Simulation summary

At the r2SCAN+DMFT at 600 K with a fixed double counting, paramagnetic level, Rb2CrSe3 in Cmcm (double counting: fixed, kelvin: 600) shows a band gap of the paramagnetic state from DMFT of 0.0 eV, a max. long-lived local moment mz (DMFT, PM phase) of 2.32 Bohr magnetons and a largest DMFT instantaneous on-site magnetic moment (z component) of 2.80 Bohr magnetons.

According to r2SCAN+DMFT at 600 K with U = 0.1 eV, J = 0 eV and a fixed double counting, paramagnetic, Y3Ni6Zn5 in Immm (u: 0.1, j: 0.0, double counting: fixed, bands: r2scan, kelvin: 600) has a band gap of the paramagnetic state from DMFT of 0.0 eV, a DMFT mass enhancement of 1.00, a DMFT electronic specific heat coefficient per formula unit of 18.3 mJ/(mol K²), a max. long-lived local moment mz (DMFT, PM phase) of 0.03 Bohr magnetons and a largest DMFT instantaneous on-site magnetic moment (z component) of 0.933 Bohr magnetons.

At the PBEsol+DMFT at 600 K with U = 3 eV and J = 0.62 eV, paramagnetic level, Sr2RuNbO6 in I4/m (u: 3.0, j: 0.62, double counting: following, bands: pbesol, kelvin: 600) shows a band gap of the paramagnetic state from DMFT of 0.0 eV, a DMFT mass enhancement of 2.08, a DMFT electronic specific heat coefficient per formula unit of 34.7 mJ/(mol K²), a max. long-lived local moment mz (DMFT, PM phase) of 0.75 Bohr magnetons and a largest DMFT instantaneous on-site magnetic moment (z component) of 1.43 Bohr magnetons.

According to r2SCAN+DMFT at 600 K with a fixed double counting, paramagnetic, MAX-phase V2GaN has a band gap of the paramagnetic state from DMFT of 0.0 eV and a DMFT mass enhancement of 1.30.

At the PBEsol+DMFT at 600 K with a fixed double counting, paramagnetic level, ZrTi3N4 in Cmmm shows a band gap of the paramagnetic state from DMFT of 0.0 eV, a DMFT mass enhancement of 1.19, a DMFT electronic specific heat coefficient per formula unit of 9.5 mJ/(mol K²), a largest DMFT instantaneous on-site magnetic moment (z component) of 1.46 Bohr magnetons and a max. long-lived local moment mz (DMFT, PM phase) of 0.13 Bohr magnetons.

According to r2SCAN+DMFT at 600 K, paramagnetic, NiOsO4 in Cmmm (double counting: following, bands: r2scan, kelvin: 600) has a band gap of the paramagnetic state from DMFT of 0.0 eV, a long-time local moment from DMFT of 1.45 Bohr magnetons and a DMFT instantaneous local magnetic moment of 1.699 Bohr magnetons.

At the PBEsol+DMFT at 600 K, paramagnetic level, Ti3ON3 in Cmcm (double counting: following, bands: pbesol, kelvin: 600) shows a band gap of the paramagnetic state from DMFT of 0.0 eV, a DMFT mass enhancement of 1.16, a DMFT electronic specific heat coefficient per formula unit of 4.5 mJ/(mol K²), a long-time local moment from DMFT of 0.08 Bohr magnetons and a DMFT instantaneous local magnetic moment of 1.318 Bohr magnetons.

In experiments on BiCoO3 (tetragonal perovskite, P4mm), the band gap is 1.7 eV (powder, soft X-ray emission and absorption). According to PBEsol+DMFT at 600 K with U = 6.9 eV, paramagnetic, BiCoO3 in Pnma (u: 6.9, double counting: following, bands: pbesol, kelvin: 600) has a band gap of the paramagnetic state from DMFT of 2.2 eV, a max. long-lived local moment mz (DMFT, PM phase) of 3.64 Bohr magnetons and a largest DMFT instantaneous on-site magnetic moment (z component) of 3.68 Bohr magnetons.

According to r2SCAN+DMFT at 600 K with a fixed double counting, paramagnetic, Mn3Al2B2 in Cmmm (double counting: fixed, kelvin: 600) has a band gap of the paramagnetic state from DMFT of 0.0 eV and a largest DMFT instantaneous on-site magnetic moment (z component) of 2.40 Bohr magnetons.

At the r2SCAN+DMFT at 600 K with a fixed double counting, paramagnetic level, Ta2Fe3Ge in P63/mmc (double counting: fixed, kelvin: 600) shows a band gap of the paramagnetic state from DMFT of 0.0 eV.

At the r2SCAN+DMFT at 600 K with a fixed double counting, paramagnetic level, FeNi7 in Fm-3m shows a band gap of the paramagnetic state from DMFT of 0.0 eV, a largest DMFT instantaneous on-site magnetic moment (z component) of 2.82 Bohr magnetons and a max. long-lived local moment mz (DMFT, PM phase) of 2.59 Bohr magnetons.

At the r2SCAN+DMFT at 600 K with a fixed double counting, paramagnetic level, Fe5Ga2Si in I4/mmm shows a band gap of the paramagnetic state from DMFT of 0.0 eV, a largest DMFT instantaneous on-site magnetic moment (z component) of 2.13 Bohr magnetons and a max. long-lived local moment mz (DMFT, PM phase) of 1.39 Bohr magnetons.

According to PBEsol+DMFT at 600 K with a fixed double counting, paramagnetic, Ti3GaC in Cmcm has a band gap of the paramagnetic state from DMFT of 0.0 eV, a DMFT mass enhancement of 1.18, a DMFT electronic specific heat coefficient per formula unit of 9.8 mJ/(mol K²), a largest DMFT instantaneous on-site magnetic moment (z component) of 1.59 Bohr magnetons and a max. long-lived local moment mz (DMFT, PM phase) of 0.12 Bohr magnetons.

At the r2SCAN+DMFT at 600 K with a fixed double counting, paramagnetic level, HfIrZn in Cmcm shows a band gap of the paramagnetic state from DMFT of 0.0 eV, a DMFT mass enhancement of 1.01, a DMFT electronic specific heat coefficient per formula unit of 2.5 mJ/(mol K²), a DMFT instantaneous local magnetic moment of 1.236 Bohr magnetons and a long-time local moment from DMFT of 0.04 Bohr magnetons.

At the PBEsol+DMFT at 600 K with a fixed double counting, paramagnetic level, Ti3PbC2 in P63/mmc shows a band gap of the paramagnetic state from DMFT of 0.0 eV, a DMFT mass enhancement of 1.13, a DMFT electronic specific heat coefficient per formula unit of 5.6 mJ/(mol K²), a largest DMFT instantaneous on-site magnetic moment (z component) of 1.56 Bohr magnetons and a max. long-lived local moment mz (DMFT, PM phase) of 0.04 Bohr magnetons.

At the PBEsol+DMFT at 600 K with a fixed double counting, paramagnetic level, V5Ge4 in Pnma shows a band gap of the paramagnetic state from DMFT of 0.0 eV, a DMFT mass enhancement of 1.60, a DMFT electronic specific heat coefficient per formula unit of 38.8 mJ/(mol K²), a DMFT instantaneous local magnetic moment of 2.121 Bohr magnetons and a long-time local moment from DMFT of 0.82 Bohr magnetons.

According to r2SCAN+DMFT at 600 K with a fixed double counting, paramagnetic, L12 MnPt3 in Pm-3m has a band gap of the paramagnetic state from DMFT of 0.0 eV, a largest DMFT instantaneous on-site magnetic moment (z component) of 4.03 Bohr magnetons and a max. long-lived local moment mz (DMFT, PM phase) of 3.91 Bohr magnetons.

Experiment gives LaNi5 (Haucke compound, P6/mmm) a band gap of 0 eV (a metal, no gap). At the r2SCAN+DMFT at 600 K with a fixed double counting, paramagnetic level, CaCu5-type LaNi5 (double counting: fixed, bands: r2scan, kelvin: 600) shows a band gap of the paramagnetic state from DMFT of 0.0 eV.

At the PBEsol+DMFT at 600 K with a fixed double counting, paramagnetic level, V2Se in P4/nmm shows a band gap of the paramagnetic state from DMFT of 0.0 eV, a DMFT mass enhancement of 1.31, a DMFT electronic specific heat coefficient per formula unit of 8.6 mJ/(mol K²), a DMFT instantaneous local magnetic moment of 1.913 Bohr magnetons and a long-time local moment from DMFT of 0.30 Bohr magnetons.

According to r2SCAN+DMFT at 600 K with a fixed double counting, paramagnetic, CoBe3 in Fm-3m (double counting: fixed, bands: r2scan, kelvin: 600) has a band gap of the paramagnetic state from DMFT of 0.0 eV, a DMFT mass enhancement of 1.25, a DMFT electronic specific heat coefficient per formula unit of 4.6 mJ/(mol K²), a max. long-lived local moment mz (DMFT, PM phase) of 0.11 Bohr magnetons and a largest DMFT instantaneous on-site magnetic moment (z component) of 1.19 Bohr magnetons.

According to PBEsol+DMFT at 600 K with a fixed double counting, paramagnetic, Nb4FeP in P4/mcc has a band gap of the paramagnetic state from DMFT of 0.0 eV, a DMFT mass enhancement of 1.26, a DMFT electronic specific heat coefficient per formula unit of 21.8 mJ/(mol K²), a largest DMFT instantaneous on-site magnetic moment (z component) of 1.87 Bohr magnetons and a max. long-lived local moment mz (DMFT, PM phase) of 0.48 Bohr magnetons.

At the r2SCAN+DMFT at 600 K with a fixed double counting, paramagnetic level, Fe6Ga2Al in C2/m (double counting: fixed, bands: r2scan, kelvin: 600) shows a band gap of the paramagnetic state from DMFT of 0.0 eV, a max. long-lived local moment mz (DMFT, PM phase) of 1.88 Bohr magnetons and a largest DMFT instantaneous on-site magnetic moment (z component) of 2.36 Bohr magnetons.

According to PBEsol+DMFT at 600 K with a fixed double counting, paramagnetic, HfCo in Pm-3m has a band gap of the paramagnetic state from DMFT of 0.0 eV, a DMFT mass enhancement of 1.74, a DMFT electronic specific heat coefficient per formula unit of 9.1 mJ/(mol K²), a largest DMFT instantaneous on-site magnetic moment (z component) of 1.50 Bohr magnetons and a max. long-lived local moment mz (DMFT, PM phase) of 0.49 Bohr magnetons.

According to r2SCAN+DMFT at 600 K with U = 7 eV and a fixed double counting, paramagnetic, MnFeB3 in Cmcm (u: 7.0, double counting: fixed, bands: r2scan, kelvin: 600) has a band gap of the paramagnetic state from DMFT of 0.0 eV and a largest DMFT instantaneous on-site magnetic moment (z component) of 2.246 Bohr magnetons.